Formula  Space group  System  experiment  Method  Remark  Computed energy gap [eV]
NiTiSi₂  Pmmn  -  -  r2SCAN meta-GGA  -  0.00
SnGeSi₄  Imm2  -  -  GLLB-SC  -  0.47
ZrHfSe₄  P2₁/m  (0 1 0) face, d_slab = 5.9 Å  -  HSE06@PBE  -  1.59
MnVO4  P21/c  (001) surface, 7.3 Å film  -  DFT (PBE)  -  0.25
Mg2SnO4  Pbam  -  -  HSE03  -  4.11
Zn₂AsBr  R3m  -  -  DFT-LDA  -  0.00
SnGeSSe  P2₁/m  ultrathin sheet, layer count 2  -  HSE06@PBE  doubtful: the k-points may have missed a band edge, or a crossing of bands  1.33
2H-ZnSe  -  (112̄0) face, d_slab = 4.0 Å  bulk ZnSe (wurtzite, P63mc): band gap 2.8 eV (0 K, direct)  HSE06@PBE  -  3.74
LiH  Fm3̄m  (0 0 1) face, d_slab = 10.1 Å  -  RPBE  -  2.52
SiSn  Ama2  -  -  WC  -  0.00
WTiC2  -  (11-20) film, about 8 Å thick ({110} on the underlying cubic axes), with Hf for the outermost Ti  -  SCAN  -  0.00
BiLiO₃  R3̄c  -  BiLiO3 (Pccn): optical gap 1.63 eV (diffuse reflectance)  DFT-LDA  -  0.39
WMoS₆  P4cc  -  -  rev-vdW-DF2  -  0.84
BiY₂LaSe₄  P4/mmm  -  -  DFT (PBE)  -  0.00
BiLiBr₄  C2/m  ultrathin sheet, 1 ML  -  r2SCAN meta-GGA  -  2.90
β-Ga₂O₃  C2/m  (0 0 1) face, d_slab = 5.6 Å  bulk Ga2O3 (β, C2/m): optical gap 4.7 eV (single crystal, (001) face, UV transmission)  r2SCAN meta-GGA  -  2.05
Cd₃Pb₉SeS₅Te₆  Cm  -  -  HSE06@PBE  -  0.97
GaAl₃As₃Bi  R3m  (112̄0) face, d_slab = 10.3 Å  -  DFT (PBEsol)  -  0.28
CuPt-ordered GaInAs₂  -  (112̄0) face, d_slab = 6.3 Å  bulk Ga0.5In0.5As (alloy, F-43m): band gap 0.75 eV  PBEsol+D3  -  0.41
Pb₂Si  Imm2  (0 1 0) face, d_slab = 20.8 Å  -  MS2  -  0.00
Pd₂RhIr  C2/m  (0 1 0) face, d_slab = 4.1 Å  -  DFT-LDA  -  0.00
Ni₃Pt₂CoFe₂  C2/m  -  -  r2SCAN meta-GGA  -  0.00
RuB2  Pmmn  (100) surface, 4.3 Å film  bulk RuB2 (Pmmn): band gap 0 eV (a metal, no gap)  DFT-LDA  -  0.00
GaInS₂  R3m  -  -  PBE+D3(BJ)  -  0.95